DFT results

zinc-blende aluminum arsenide, +2.4% uniaxial deformation along [001] | PBE | V/N 23.8 Å3/atom [lab value: unstrained AlAs (F-43m): volume = 22.67 Å³/atom (diffraction)]
RuSi2 (space group I4/mmm) | r2SCAN | average DOS within approximately ±0.2 eV of the Fermi level 0.522 states/eV per atom | mean Fermi velocity ⟨vF⟩ 5.518 10⁵ m/s
zinc-blende gallium antimonide (space group F-43m), external pressure of 2 GPa | PBEsol | enthalpy relative to the wurtzite phase -9.35 meV/atom
Ba5V4O15 (space group P-3m1) | PBE+U | net spin moment 0.00 μB/atom
PtIrAlAs (space group Pmn21) | rSCAN | average DOS within approximately ±0.2 eV of the Fermi level 0.229 states/eV per atom
Bi2FeAlO6 (space group Fm-3m) | TPSS | net spin moment 0.36 μB/atom
Hf3Sn3N8 (space group P-6), at 10 GPa | HSE06@PBE | theoretical minimum direct energy gap 2.034 eV
RbAu5 (space group P6/mmm) | PBEsol | average DOS within approximately ±0.2 eV of the Fermi level 0.224 states/eV per atom